First-principles data

| compound | space group | case | observed | method | remark | result |
|---|---|---|---|---|---|---|
| hexagonal diamond silicon | P6₃/mmc, no. 194 | +1.5% biaxial strain parallel to (0001) | - | EDIP (force field) | - | lowest ω_opt(Γ) (< 0 if imaginary) 184.2 cm^-1 |
| InCu₂Pd | P4/mmm, no. 123 | - | - | GGA-PBEsol | - | ΔEf -0.20 eV per atom |
| titanite-type CaGe₂O₅ | C2/c, no. 15 | -1% biaxial strain parallel to (001) | - | r2SCAN meta-GGA | without LO-TO splitting | top zone-centre optical mode 885 cm^-1 |
| Pt₈Mn | I4/mmm, no. 139 | shear strain of +4.5% between the [100] and [001] directions | - | r²SCAN+rVV10 | - | average DOS within approximately ±0.2 eV of the Fermi level 0.948 states/eV per atom; spin polarization around the Fermi energy 16.08 %; largest atomic spin magnetic moment 4.085 μ_B; strain energy Es 11.06 meV/atom; τ 5.239 GPa |
| CuAg | P6/mmm | on the lattice of CuIn | - | GGA-PBEsol | - | computed band gap 0.00 eV |
| CoIr5 | P4/mmm | - | - | PBEsol+SOC | - | average DOS within approximately ±0.2 eV of the Fermi level 1.058 states/eV per atom; largest atomic spin magnetic moment 1.322 μ_B; largest magnitude of the atomic orbital moment μL 0.069 μ_B |
| SnNi₃ | P6₃/mmc, no. 194 | -1.6% biaxial strain parallel to (10-10) | - | HSE06 hybrid DFT | without LO-TO splitting | top zone-centre optical mode 283 cm^-1 |
| NiCo₄ | Immm, no. 71 | +2.4% biaxial strain parallel to (100) | - | PET-OMat-S (machine-learned potential) | - | strain energy Es 14.64 meV/atom; average in-plane stress (σxx + σyy)/2 (tensile > 0) 8.776 GPa |
| Ga₃IrCa | I4mm, no. 107 | - | - | GGA-PBEsol | - | lowest ω_opt(Γ) (< 0 if imaginary) 78.17 cm^-1; ρab (phonon-limited, 300 K) 24.31 μΩ cm; ρph(300 K) along c 33.39 μΩ cm; λep 0.757; mean free path of electrons at 300 K 4.730 nm |
| RuLiAs₂O₆ | R3, no. 146 | - | - | HSE06 hybrid DFT | not the ground state; doubtful | net spin moment 0.30 μB/atom |
| InPtCa₂ | P4/mmm, no. 123 | - | - | PET-MAD-S 1.6 (machine-learned potential) | - | ΔEf -0.75 eV per atom |
| MoCu2 | Fd-3m | - | - | WC | - | computed band gap 0.00 eV |
| TeSeO₆ | Pnn2, no. 34 | - | - | GGA-PBEsol | - | effective mass of electrons 0.40 mₑ |
| ordered W₁.₅Mo₀.₅Ru | Cmmm, no. 65 | using the Nb₃MoRu₂ cell parameters | - | GGA-PBEsol | - | average DOS within approximately ±0.2 eV of the Fermi level 0.943 states/eV per atom; Drude plasma energy ħω_p averaged over directions 4.184 eV; product of resistivity and electron mean free path, averaged over directions 10.39 10⁻¹⁶ Ω m² |
| SnSSe | P21/m | - | SnSSe (alloy, P-3m1): band gap = 1.59 eV (nanostructure, diffuse reflectance) | r²SCAN+rVV10 | - | computed band gap 1.04 eV |
| Ir₃V | Pm-3m, no. 221 | under 3 GPa | Ir3V (Pm-3m) at ambient pressure: volume = 13.83 Å³/atom (diffraction) | GGA-PBEsol | - | mean atomic volume 13.6 Å³ per atom |
| sinoite (disilicon dinitride oxide) | - | +0.8% biaxial strain parallel to (100) | - | GGA-PBEsol | without LO-TO splitting | top zone-centre optical mode 1056 cm^-1 |
| NiIrCa₂ | R3m, no. 160 | - | - | optB88-vdW | - | net spin moment 0.00 μB/atom |
| WPtPbO₆ | P312, no. 149 | - | - | DFT-LDA | - | lowest ω_opt(Γ) (< 0 if imaginary) 61.88 cm^-1; average high-frequency dielectric constant 7.061; directionally averaged long-wavelength refractive index 2.657 |
| HgNa₂SiS₄ | I-42m, no. 121 | - | - | HISS+SOC | - | computed lowest direct bandgap 3.474 eV; hole conductivity effective mass (directional harmonic mean) 1.248 mₑ |
| LuH₂I | R-3m, no. 166 | - | - | HSE06+D3(BJ) | - | effective mass of electrons 1.30 mₑ |
| ZnSiPSb | I2₁2₁2₁, no. 24 | - | - | DFT-LDA | - | effective mass of electrons 0.16 mₑ |
| ordered Na₀.₅K₁.₅S | P-4m2, no. 115 | - | - | r2SCAN meta-GGA | - | computed band gap 2.67 eV |
| Zn₅MgS₆ | Pmm2, no. 25 | - | - | GGA-PBEsol | - | static dielectric constant ε0 8.6 |
| IrIn2 | C2/m | +1.5% biaxial strain in the (001) plane | - | GGA-PBEsol | without LO-TO splitting | top zone-centre optical mode 181 cm^-1 |
| Al₅In₂P₇ | I-4m2, no. 119 | using the In₂Al₅As₇ cell parameters | - | r2SCAN meta-GGA | - | nearest-neighbor distance averaged over all atoms 2.489 Å; average nearest-neighbor distance at the 4-coordinate P site 2.512 Å |
| Zr2Se3Te | P3m1 | - | - | rVV10 | - | C33 44.21 GPa; C44 11.45 GPa; ν_VRH 0.244 |
| Sn₂TiHfC₄ | P3m1, no. 156 | - | - | HSE06 hybrid DFT | - | computed lowest direct bandgap 2.074 eV |
| Cu₂B₂S₃Se | C2, no. 5 | -1% biaxial strain parallel to (001) | - | r2SCAN meta-GGA | - | static dielectric constant ε0 9.3 |
| AlZn₃Zr₂ | Pmm2, no. 25 | - | - | r2SCAN meta-GGA | - | lowest ω_opt(Γ) (< 0 if imaginary) 101.7 cm^-1 |
| TiCr2 | Fd-3m | +3.38% shear strain between [001] and [110] | - | PET-OMat-S (machine-learned potential) | - | strain energy Es 3.288 meV/atom; τ 2.397 GPa |
| wurtzite-derived zinc silicon nitride | - | -0.5% biaxial strain parallel to (001) | ZnSiN2 (Pna21): refractive index = 2.18 (film, at 676.4 nm, in the basal plane, TM guided mode, assumed to be n_y) | r2SCAN meta-GGA | - | lowest ω_opt(Γ) (< 0 if imaginary) 146.1 cm^-1; average high-frequency dielectric constant 4.785; directionally averaged long-wavelength refractive index 2.188 |